First-principles data

- Hf₂WS₂Se₄ (P3m1): rev-vdW-DF2 volume per atom 23.0 A^3/atom
- Ba2I3Br (P-3m1): hybrid DFT (HSE06) volume per atom 40.7 A^3/atom
- Fe2Ru9Cu (P4/mmm), +1.5% biaxial strain in the (001) plane: MACE-MPA-0 (machine-learned potential) volume per atom 13.5 A^3/atom
- Au₂NiSn (R3m): BEEF-vdW volume per atom 19.6 A^3/atom
- CuCo₂Al₃ (I4/mmm): hybrid DFT (HSE06) volume per atom 11.7 A^3/atom
- 1T-palladium diselenide (P3̄m1), uniaxial strain ε = +2% along [11̄00]: LAK (remark: doubtful: it relaxed to a cell whose proportions differ from the given one's by over 8%) volume per atom 23.2 A^3/atom; vs lab value: unstrained PdSe2 (Pbca): volume 21.20 Å³/atom (diffraction)
- Ni (nickel), uniaxial strain ε = -0.75% along [111]: MEAM (force field) volume per atom 10.9 A^3/atom; vs lab value: unstrained Ni (Fm-3m): volume 10.94 Å³/atom (diffraction)
- hcp copper (P6₃/mmc): BLYP volume per atom 12.5 A^3/atom; vs lab value: Cu (Fm-3m): volume 11.50 Å³/atom (diffraction)
- SrHg₂Ga₂ (P4/nmm), biaxial ε∥ = +1%, (110) plane: DFT (r2SCAN) volume per atom 24.1 A^3/atom
- Y₃Ta₂N₅O₂ (I4/mmm), pressure: 5 GPa: PET-OMAD-S (machine-learned potential) volume per atom 12.8 A^3/atom
- Ni₂CuIn (Pmmn): DFT (PBEsol) volume per atom 12.8 A^3/atom
- CrCo₅ (P4/mmm): DFT (PBEsol) volume per atom 10.3 A^3/atom